DFT results

[PBEsol] Hf4Ru5Li (space group #123) (remark: doubtful: the average over energy may be far from the value at the Fermi level itself, and can even change the other way): density of electronic states g(E) within roughly 0.2 eV on either side of the Fermi level = 0.702 states/eV per atom
[SCAN+rVV10] ZrTaSTe3 (space group P3m1), +1.5% biaxial strain in the (0001) plane: density of electronic states g(E) within roughly 0.2 eV on either side of the Fermi level = 0.622 states/eV per atom, strain-induced change in total energy = 2.983 meV/atom, average of the two in-plane principal stresses (tension taken as positive) = 1.341 GPa
[optB88-vdW] ReCo3 (space group #194): net spin moment = 0.09 Bohr magnetons per atom
[LDA] GaAlAs2 (space group #115), applied [100]–[001] shear of +1.8%: me* = 0.07 m_e
[BEEF-vdW] CaHgGa6 (space group #123), at 5 GPa: density of electronic states g(E) within roughly 0.2 eV on either side of the Fermi level = 0.285 states/eV per atom
[BEEF-vdW] Ag7Si2 (space group #164): formation energy per atom = 0.21 eV atom⁻¹
[rev-vdW-DF2] HfTi2PdNi3P4 (space group Pm) (remark: doubtful: it includes the strain energy of another functional's geometry): formation energy per atom = -0.95 eV atom⁻¹
[PBEsol] Tl2ZnF4 (space group #139), biaxially strained by +1% in the (001) plane: volume per atom = 16.7 Å³ per atom
[TPSS] Rb2CsRuF6 (space group #225) (remark: doubtful: it includes the strain energy of another functional's geometry): formation energy per atom = -2.29 eV atom⁻¹
[MS-PBEl] Ti2Cr2N3 (space group #139), applied [110]–[001] shear of +6.75%: density of electronic states g(E) within roughly 0.2 eV on either side of the Fermi level = 0.601 states/eV per atom
[PBEsol] Sc5Ga4 (space group #12) (remark: without LO-TO splitting): highest-frequency Γ mode without LO–TO splitting = 260 cm⁻¹
[HSE06] β-Ge3N4 (space group P63/m), +2% biaxial strain in the (11-20) plane: computed electronic band gap = 3.52 eV
[r²SCAN] Cs2KIrO6 (space group #225): Poisson's ratio (Hill) = 0.280, aggregate compressional wave velocity VP = 3.577 km/s, polycrystalline transverse sound velocity = 1.977 km/s, elastic Debye temperature θD = 249.1 K
[MEAM (force field)] tetrataenite (NiFe), under uniaxial strain of +0.75% in the [110] direction: lowest optical phonon frequency at Γ (imaginary shown as negative) = 156.6 cm⁻¹
[rev-vdW-DF2] diarsenic triselenide (space group #62): me* = 0.28 m_e; vs experiment: As2Se3 (phase not stated): electron mass = 0.36 m_e
[r²SCAN] Zr3TaC2 (space group #12): volume per atom = 16.3 Å³ per atom
[PBEsol] Fe4IrIn5 (space group #123): volume per atom = 15.6 Å³ per atom
[r2SCAN+rVV10] Hf2ZrSe3Te3 (space group #156): density of electronic states g(E) within roughly 0.2 eV on either side of the Fermi level = 0.166 states/eV per atom
[LDA] Cr2Te2BrI (space group #25), FM: net spin moment = 1.02 Bohr magnetons per atom
[LDA+SOC] Rb2PdH6 (space group #225), biaxially strained by -0.5% in the (001) plane (remark: doubtful): me* = 0.68 m_e
[PBEsol] MgMnCoPt (space group P42/mmc): volume per atom = 13.4 Å³ per atom
[PET-OMat-S (machine-learned potential)] Ag2NiSn (space group P3m1): lowest optical phonon frequency at Γ (imaginary shown as negative) = 46.91 cm⁻¹
[r2SCAN+D4] C16H10HgN4S4 (space group #5), at 1 GPa: volume per atom = 11.5 Å³ per atom; vs experiment: C16H10HgN4S4 (C2) at ambient pressure: volume = 12.51 Å³/atom (105 K, diffraction)
[N12] Mg4La2PtCd (space group #38): density of electronic states g(E) within roughly 0.2 eV on either side of the Fermi level = 0.660 states/eV per atom